Simulation summary

Formula; Space group; Case; Theory; Result; experiment
GaAl2B2As5; R3m; Sn substituting for Ga, 1 in 4; r2SCAN meta-GGA; "lattice parameter along the a axis 3.791 Å; cell parameter along the c axis 46.82 Å; avg. dopant–NN distance (4 neighbors) 2.548 Å; relative change in mean atomic volume 1.472 %"; -
cubic antiperovskite Ca3GeO; Pm-3m, #221; Nb substitutional on Ca, 1/21 substitution; HSE06 hybrid DFT; "lattice parameter along the a axis 4.695 Å; avg. dopant–NN distance (2 neighbors) 2.317 Å; relative change in mean atomic volume -1.399 %"; -
ZrB2; P-3m1, #164; Ni substitutional on Zr, 1/18 substitution; r2SCAN meta-GGA; "lattice parameter along the a axis 3.158 Å; cell parameter along the c axis 3.557 Å; avg. dopant–NN distance (12 neighbors) 2.589 Å; relative change in mean atomic volume -0.439 %"; -
TiSi2; P3212, #153; Re substitutional on Ti, 1/9 substitution; r2SCAN meta-GGA; "lattice parameter along the a axis 4.683 Å; cell parameter along the c axis 6.521 Å; avg. dopant–NN distance (10 neighbors) 2.647 Å; relative change in mean atomic volume -1.508 %"; -
Mg2Zn6S5Se3; P3m1, #156; Cu substitutional on Zn (site 3 of 6), 1/18 substitution; r2SCAN meta-GGA; "lattice parameter along the a axis 3.916 Å; cell parameter along the c axis 25.79 Å; avg. dopant–NN distance (4 neighbors) 2.352 Å; relative change in mean atomic volume -0.469 %"; -
HfTiCu; P4/mmm, #123; Ta substitutional on Hf, 1/8 substitution; r2SCAN meta-GGA; "lattice parameter along the a axis 3.057 Å; cell parameter along the c axis 10.74 Å; avg. dopant–NN distance (12 neighbors) 2.886 Å; relative change in mean atomic volume -0.916 %"; -
purple plague (AuAl2); Fm-3m; As substituting for Al, 1 in 16; r2SCAN meta-GGA; "lattice parameter along the a axis 6.027 Å; avg. dopant–NN distance (4 neighbors) 2.674 Å; relative change in mean atomic volume 0.807 %"; -
EuAuAs; P63/mmc, #194; -; GGA-PBEsol; "lattice parameter along the a axis 4.417 Å; cell parameter along the c axis 7.996 Å; volumetric mass density 10.42 g/cc; mean NN distance 2.780 Å; shortest interatomic contact 2.550 Å"; a = 4.445, c = 8.285 Å